{"compound": "NaBeAs", "space_group": "P63/mmc", "method": "DFT-r2SCAN", "mean atomic volume [Å3/atom]": 18.6, "experiment": "volume = 18.85 Å³/atom (diffraction)"}
{"compound": "Pd5Co", "space_group": "P-62m", "system": "+1.5% biaxial strain in the (10-10) plane", "method": "DFT-PBEsol", "mean atomic volume [Å3/atom]": 14.3}
{"compound": "Zr2TaNbGe2", "space_group": "P-4m2", "method": "DFT-r2SCAN", "mean atomic volume [Å3/atom]": 18.7}
{"compound": "Sc4AlN5", "space_group": "I4/m", "method": "MS1", "mean atomic volume [Å3/atom]": 11.0}
{"compound": "RuSi4P4", "space_group": "P1", "method": "MACE-MPA-0 (machine-learned potential)", "mean atomic volume [Å3/atom]": 16.8}
{"compound": "Ti3Si4C7", "space_group": "R3m", "system": "-2% biaxial strain in the (10-10) plane", "method": "DFT-r2SCAN", "mean atomic volume [Å3/atom]": 11.2}
{"compound": "ordered CuIn0.5Ga0.5Te2", "space_group": "I-4", "system": "+0.75% biaxial strain in the (110) plane", "method": "DFT-r2SCAN", "mean atomic volume [Å3/atom]": 29.1}
{"compound": "Al5WTi2", "space_group": "Pmm2", "method": "MS-B86bl", "mean atomic volume [Å3/atom]": 15.7}
{"compound": "ordered Na0.5Li0.5MgI3", "space_group": "Cm", "method": "PET-MAD-S 1.6 (machine-learned potential)", "mean atomic volume [Å3/atom]": 37.2}
{"compound": "ordered In0.25Ga0.75N", "space_group": "Pmm2", "method": "DFT-PBEsol", "mean atomic volume [Å3/atom]": 12.3}
{"compound": "W5Nb3", "space_group": "Im-3m", "method": "DFT-r2SCAN", "mean atomic volume [Å3/atom]": 16.6}
{"compound": "ordered Sn0.25Ge0.25Si0.5O2", "space_group": "P2/m", "method": "DFT-r2SCAN", "mean atomic volume [Å3/atom]": 9.2}
{"compound": "BiZn3I3", "space_group": "Pm", "method": "HSE12s", "mean atomic volume [Å3/atom]": 36.7}
{"compound": "ordered Ta1.75Nb0.25Pt", "space_group": "I4mm", "method": "DFT-r2SCAN", "mean atomic volume [Å3/atom]": 17.2}
{"compound": "AlGaMgO4", "space_group": "Imma", "method": "DFT-r2SCAN", "mean atomic volume [Å3/atom]": 9.9}
{"compound": "AuAgSrGe2", "space_group": "I-4m2", "method": "DFT-PBEsol", "mean atomic volume [Å3/atom]": 20.8}
{"compound": "LiZn2GaS4", "space_group": "I-42m", "system": "at 10 GPa", "method": "r2SCAN+D4", "mean atomic volume [Å3/atom]": 17.3}
{"compound": "Ti4NiAu", "space_group": "P4/mmm", "method": "r2SCAN+rVV10", "mean atomic volume [Å3/atom]": 15.6}
{"compound": "Zn4SSeTe2", "space_group": "Amm2", "method": "DFT-HSE06", "mean atomic volume [Å3/atom]": 25.1}
{"compound": "PbSn2Si", "space_group": "I-42d", "system": "+1% uniaxial strain along [110]", "method": "DFT-HSE06", "mean atomic volume [Å3/atom]": 32.2}
{"compound": "Hf2TiN2", "space_group": "R-3m", "method": "rev-vdW-DF2", "mean atomic volume [Å3/atom]": 13.0}
{"compound": "RbScO2", "space_group": "I-42d", "method": "N12", "mean atomic volume [Å3/atom]": 18.8, "experiment": "RbScO2 (P63/mmc): volume = 14.63 Å³/atom (diffraction)"}
{"compound": "rock-salt TaC", "space_group": "Fm-3m", "system": "+4.5% uniaxial strain along [110]", "method": "DFT-PBEsol", "mean atomic volume [Å3/atom]": 11.2, "experiment": "unstrained TaC (Fm-3m): volume = 11.04 Å³/atom (diffraction)"}
{"compound": "SnIn2CaO6", "space_group": "R3", "system": "at 3 GPa", "method": "DFT-r2SCAN", "mean atomic volume [Å3/atom]": 12.8}